Computed values

We ran MACE-MPA-0 (machine-learned potential) on Sc6Sn2O (space group P-3m1) and found that its E_form is -1.09 eV atom⁻¹.

We ran SOGGA on tetragonal CoMgO2 (space group No. 123) (remark: not the ground state) and found that its lowest zone-center optical phonon frequency (negative if imaginary) is 198.0 cm⁻¹.

When cubic HgCsCl3 (space group No. 221) is calculated with M06-SX, the volume per atom is 30.4 Å^3/atom. Experimentally, it has a volume of 32.20 Å³/atom (diffraction).

When tetragonal TaP (space group No. 109) is calculated with DFT (r2SCAN), the cell parameter a is 3.322 Å, the cell length c is 11.41 Å, the D_calc is 11.18 g/cc, the average nearest-neighbor distance is 2.525 Å, the shortest bond length from P to its first coordination sphere is 2.525 Å and the longest P bond length in the first coordination shell is 2.534 Å. Experimentally, it has a = 3.318, c = 11.347 Å (body-centered tetragonal) and a density of 10.9 g/cm³ (NbAs type).

When tetragonal ordered Ga0.2Al0.8N (space group No. 87) is calculated with DFT-PBEsol, the directionally averaged long-wavelength refractive index is 2.369 and the birefringence Δn (n_e − n_o) is 0.014.

We ran SCAN on hexagonal BaAs (space group No. 187) (with the lattice vectors of BaSb) and found that its calculated electronic band gap is 0.31 eV.

We ran MS1 on hexagonal SnTe (space group No. 194) and found that its ΔE relative to the B1 phase is 140.6 meV per atom.

When Mg2Cd2Zn2Te5Se (space group Pm) is calculated with DFT (r2SCAN), the mean bond length at the Te site for 4-fold coordination is 2.761 Å and the mean bond length at the Se site for 4-fold coordination is 2.584 Å.

We ran r²SCAN+rVV10 on trigonal W2HfSiC4 (space group No. 156) and found that its E_form is 0.18 eV atom⁻¹.

We ran PBEsol+U on CaLaPd2Sb2 (space group P-3m1) and found that its calculated electronic band gap is 0.00 eV.

We ran DFT (r2SCAN) on tetragonal Ni2AgAu3 (space group No. 123) (remark: without LO-TO splitting) and found that its maximum zone-center phonon frequency (no LO-TO splitting) is 214 cm⁻¹.

We ran r²SCAN+D3(BJ)-ATM on CsRbLi2Te2 (space group P4mm) (on the lattice of CsRbLi2Se2) (remark: without LO-TO splitting) and found that its maximum zone-center phonon frequency (no LO-TO splitting) is 382 cm⁻¹.

When monoclinic AuNO2F6 (space group No. 10) is calculated with PBEsol+D3(BJ) (remark: without LO-TO splitting), the maximum zone-center phonon frequency (no LO-TO splitting) is 2386 cm⁻¹.

We ran DFT (r2SCAN) on orthorhombic BAl3P3As (space group No. 25) and found that its effective mass of electrons is 0.38 m0.

We ran DFT (r2SCAN) on chalcopyrite SnBeAs2 (space group No. 122) and found that its volume per atom is 22.3 Å^3/atom.

When ScAg2Si2 (space group I4/mmm) is calculated with DFT (r2SCAN), the D_calc is 6.045 g/cc, the average nearest-neighbor distance is 2.528 Å, the cell parameter a is 4.003 Å, the cell length c is 10.87 Å and the ⟨d_NN⟩ (Ag site, 4-fold coordination) is 2.561 Å.

When ZnTi2N MAX phase (uniaxially strained by +2.4% along [1-100]) is calculated with MS0, the electronic density of states near the Fermi level (within about 0.2 eV) is 0.440 states/eV per atom.

We ran DFT-PBEsol on B3 BeS (+1.5% (001) biaxial strain) and found that its calculated electronic band gap is 2.72 eV. In the lab, unstrained BeS (F-43m) shows a band gap of 5.5 eV.

When trigonal Ga3InP2As2 (space group No. 156) (under an applied pressure of 1 GPa) is calculated with DFT (LDA), the lowest zone-center optical phonon frequency (negative if imaginary) is 45.39 cm⁻¹.

When cubic Cd3MnTe4 (space group No. 215) is calculated with hybrid DFT (HSE06) (remark: not the ground state), the volume per atom is 34.6 Å^3/atom.

When tetragonal Ru2YMg2 (space group No. 139) is calculated with SevenNet-0 (machine-learned potential) (remark: without LO-TO splitting), the maximum zone-center phonon frequency (no LO-TO splitting) is 489 cm⁻¹.

We ran DFT (r2SCAN) on NiTiAl2 (space group P3m1) and found that its product of resistivity and electron mean free path in the ab plane is 23.57 10⁻¹⁶ Ω m² and its c-axis resistivity–mean free path product is 16.37 10⁻¹⁶ Ω m².

We ran SevenNet-0 (machine-learned potential) on tetragonal NiRhLa2B2N2 (space group No. 115) and found that its G_H is 41.37 GPa, its E_Hill is 114.5 GPa, its elastic stiffness coefficient c11 is 206.7 GPa, its elastic stiffness coefficient c12 is 146.8 GPa, its elastic stiffness coefficient c13 is 133.6 GPa and its elastic stiffness coefficient c33 is 233.0 GPa.

We ran DFT-PBEsol on triclinic PbSnCd2Ge2P2As2 (space group No. 1) and found that its E_form is 0.02 eV atom⁻¹.